compound  symmetry  case  method  remark  result  observed
MgP2TiS6  C2, monoclinic  -  r2SCAN meta-GGA  not the ground state; doubtful: it includes the strain energy of another functional's geometry  formation energy -0.9 eV per atom  -
CoNiB  Fmmm, orthorhombic  (110) face, d_slab = 3.6 Å  SevenNet-0 (machine-learned potential)  -  γ_surf 2.3 J m-2  -
AgSe  -  slab model of the (110) surface, approximately 10 Å thick  optB88-vdW  -  theoretical Eg 0.0 eV  -
alpha-magnesium antimonide  -  neutral Mg_i defect, biaxially strained by -1.5% in the (0001) plane, supercell of 45 atoms, magnesium-rich  LAK  doubtful: it includes the strain energy of another functional's geometry  defect formation enthalpy ΔHf 1.9 eV  -
PdNiSi  P31m, trigonal  Ge_Si defect (next to 6 Ni and 3 Pd), substitution level 1/9  r2SCAN meta-GGA  -  energy of substitution 0.8 eV  -
Sn3Ge7  Cm, monoclinic  -  SevenNet-l3i5 (machine-learned potential)  -  Hill-averaged shear modulus GH 17.34 GPa; Young's modulus (Voigt–Reuss–Hill average) 46.95 GPa  -
r-boron nitride  -  nanosheet, number of layers: 5  rev-vdW-DF2  -  theoretical Eg (direct) 4.079 eV  BN (hexagonal (layered), P63/mmc): smallest direct gap 6.42 eV (film, 300 K, photocurrent excitation spectroscopy)
Mg3ZnO4  R-3m, rhombohedral  F_O defect (next to 3 Mg and 3 Zn), substitution level 1/16  revPBE  doubtful  net μ_spin per cell 0.001 Bohr magnetons; maximum local spin moment 0.000 Bohr magnetons  -
In3AlGa2S6  -  sheet  DFT (PBE)  doubtful: it includes the strain energy of another functional's geometry  mixing energy relative to isostructural InGaS2 and InAlS2 sheets -4.355 meV atom⁻¹  -
dhcp lanthanum  -  (0001) face, d_slab = 9.1 Å  DFT (PBE)  -  work function 3.1 eV  La (α, hexagonal, P63/mmc): work function 3.5 eV
SnSi5C4Ge2  P3m1, trigonal  neutral Si_Ge defect (3-fold site), relative to the pure elements, supercell of 36 atoms  PBE+D3(BJ)  doubtful: it includes the strain energy of another functional's geometry  defect formation enthalpy ΔHf -0.4 eV  -
KNaBi2Hf4O12  Pmm2, orthorhombic  -  DFT (PBEsol)  -  volume 14 Å3/atom  -
GeSi7  R3, rhombohedral  neutral Ge_Si defect (site 1 of 3), 32-atom cell, Si-rich growth conditions  PET-MAD-S 1.6 (machine-learned potential)  -  defect formation enthalpy ΔHf -1.6 eV  -
face-centered cubic gold  -  (111) face, d_slab = 9.4 Å  WC  -  density of states within about 0.2 eV of the Fermi energy 0.312 states/eV per atom  -
Sr4HfZr3O12  P4/m  -  DFT (PBE)  doubtful: it includes the strain energy of another functional's geometry  mixing energy relative to SrHfO3 and SrZrO3 in the I4/mcm structure 0.456 meV atom⁻¹  -
Sn2Pb2SeS3  P4/mmm  -  DFT (PBE)  doubtful  Hill-averaged shear modulus GH 29.14 GPa; Young's modulus (Voigt–Reuss–Hill average) 73.71 GPa; Hill-averaged Poisson ratio 0.265; longitudinal acoustic velocity (polycrystalline average) 3.768 km s⁻¹; vt (polycrystal) 2.132 km s⁻¹; Debye temperature from elastic constants 236.0 K  -
InAlGa2P4  Cm, monoclinic  (010) face, d_slab = 4.0 Å  DFT (PBE)  -  ionization potential (IP) 5.7 eV  -
SnSe2O6  Pa-3, cubic  -  DFT (PBE)  -  theoretical largest Eg near the Fermi energy 2.561 eV; theoretical energy of the lowest unoccupied state relative to the highest occupied state 2.561 eV  -
Sn5Ge4Si  Cm, monoclinic  In_Sn defect (site 3 of 5), substitution level 1/15  DFT (PBE)  doubtful: it includes the strain energy of another functional's geometry  energy of substitution 0.2 eV  -
Li2Sc2TeSe3  R3m  -  DFT (PBEsol)  -  formation energy -1.2 eV per atom  -
shcherbinaite (vanadium pentoxide)  -  (010) face, d_slab = 5.8 Å  PBE+U  doubtful: it includes the strain energy of another functional's geometry  γ_surf 0.6 J m-2  -
In2SeS  R3m  -  PBE+D3(BJ)  -  formation energy -0.5 eV per atom  -
β-TaNO  P21/c  (001) surface, 5.1 Å film  DFT-LDA  -  E_vac − E_CBM 5.3 eV  -
MnZn4Se5  R3m, rhombohedral  -  MACE-MPA-0 (machine-learned potential)  -  volume 24 Å3/atom  -